Computed values

Calculations on RbBe<sub>2</sub>BO<sub>3</sub>F<sub>2</sub> (No. 155) with PBEsol yield a lowest optical-branch frequency at the BZ center (negative for an imaginary mode) of 72.64 cm⁻¹, a direction-averaged optical dielectric constant of 2.250, a directionally averaged long-wavelength refractive index of 1.500 and an extraordinary minus ordinary refractive index of -0.081. Measurements on RbBe2BO3F2 (R32) find a size of the birefringence of 0.078 (at 400 nm).

With PBE+D3(BJ), we obtain for Li<sub>2</sub>S (lithium sulfide) (No. 225) a lowest optical-branch frequency at the BZ center (negative for an imaginary mode) of 362.6 cm⁻¹.

Calculations on Cd<sub>3</sub>BiO<sub>8</sub> (No. 166) with MACE-MPA-0 (machine-learned potential) yield a lowest optical-branch frequency at the BZ center (negative for an imaginary mode) of 35.58 cm⁻¹.

With GFN1-xTB (tight binding), we obtain for Ge<sub>3</sub>C (No. 164) a lowest optical-branch frequency at the BZ center (negative for an imaginary mode) of -466.6 cm⁻¹.

Calculations on Sr<sub>2</sub>CaMoO<sub>6</sub> (No. 225) (lattice parameters set to Ba<sub>2</sub>CaMoO<sub>6</sub> values) with PBEsol yield a lowest optical-branch frequency at the BZ center (negative for an imaginary mode) of -170.5 cm⁻¹, a direction-averaged optical dielectric constant of 4.745, a directionally averaged long-wavelength refractive index of 2.178 and an extraordinary minus ordinary refractive index of 0.000.

With LDA, we obtain for 2H-silver (ε<sub>biax</sub> = -1% in the (0001) plane) a lowest optical-branch frequency at the BZ center (negative for an imaginary mode) of 72.69 cm⁻¹.

Calculations on Al<sub>2</sub>B<sub>2</sub>N<sub>3</sub>P (No. 156) with PET-OMat-S (machine-learned potential) yield a lowest optical-branch frequency at the BZ center (negative for an imaginary mode) of 107.1 cm⁻¹.

Calculations on Ca<sub>2</sub>CuBiO<sub>4</sub> (No. 123) with MACE-MPA-0 (machine-learned potential) yield a lowest optical-branch frequency at the BZ center (negative for an imaginary mode) of -192.6 cm⁻¹.

Calculations on TiSiC<sub>2</sub> (No. 186) with LDA yield a lowest optical-branch frequency at the BZ center (negative for an imaginary mode) of 73.37 cm⁻¹.

Calculations on Al<sub>2</sub>GaP<sub>2</sub>As (No. 8) with GFN1-xTB (tight binding) yield a lowest optical-branch frequency at the BZ center (negative for an imaginary mode) of 64.75 cm⁻¹.

With PET-OMAD-S (machine-learned potential), we obtain for a sheet of TiSnSSe3 a lowest optical-branch frequency at the BZ center (negative for an imaginary mode) of 50.94 cm⁻¹.

With PBE, we obtain for NbMo<sub>2</sub> (No. 164) a lowest optical-branch frequency at the BZ center (negative for an imaginary mode) of 197.7 cm⁻¹.

With MACE-MPA-0 (machine-learned potential), we obtain for rutile-type iridium oxide (ε<sub>biax</sub> = +0.5% in the (110) plane) a lowest optical-branch frequency at the BZ center (negative for an imaginary mode) of 137.9 cm⁻¹.

Calculations on Ti<sub>4</sub>C<sub>3</sub>N (No. 221) with PBE yield a lowest optical-branch frequency at the BZ center (negative for an imaginary mode) of 284.7 cm⁻¹.

With PBEsol, we obtain for CaF2-type cobalt disilicide (ε<sub>biax</sub> = +0.8% in the (001) plane) a lowest optical-branch frequency at the BZ center (negative for an imaginary mode) of 330.1 cm⁻¹.

With PET-MAD-S 1.6 (machine-learned potential), we obtain for SbAl<sub>2</sub>PAs<sub>2</sub> (No. 8) a lowest optical-branch frequency at the BZ center (negative for an imaginary mode) of 79.74 cm⁻¹.

Calculations on In<sub>2</sub>SbBi (No. 160) with PBEsol yield a lowest optical-branch frequency at the BZ center (negative for an imaginary mode) of 25.83 cm⁻¹.

With MACE-MPA-0 (machine-learned potential), we obtain for ScAsO<sub>4</sub> (scandium arsenate) (No. 88) a lowest optical-branch frequency at the BZ center (negative for an imaginary mode) of 162.6 cm⁻¹.

Calculations on Al2NP (P-6m2) with PBE+D3(BJ) yield a lowest optical-branch frequency at the BZ center (negative for an imaginary mode) of -278.6 cm⁻¹.

Calculations on ReSTe (No. 160) with optB88-vdW yield a lowest optical-branch frequency at the BZ center (negative for an imaginary mode) of 76.91 cm⁻¹.

Calculations on SnCdS<sub>2</sub> (No. 123) (+1% [100] uniaxial strain) with PET-OMAD-S (machine-learned potential) yield a lowest optical-branch frequency at the BZ center (negative for an imaginary mode) of 50.48 cm⁻¹.

With PBE, we obtain for YTe (yttrium monotelluride) (No. 187) (ε<sub>biax</sub> = +0.75% in the (0001) plane) a lowest optical-branch frequency at the BZ center (negative for an imaginary mode) of 151.5 cm⁻¹.

Calculations on Na<sub>2</sub>AgI<sub>3</sub> (No. 164) (+1.6% biaxial strain parallel to (0001), zero out-of-plane strain) with SevenNet-0 (machine-learned potential) yield a lowest optical-branch frequency at the BZ center (negative for an imaginary mode) of -30.07 cm⁻¹.

Calculations on S (sulfur) (No. 152) with PBE+D3(BJ) yield a lowest optical-branch frequency at the BZ center (negative for an imaginary mode) of 133.1 cm⁻¹.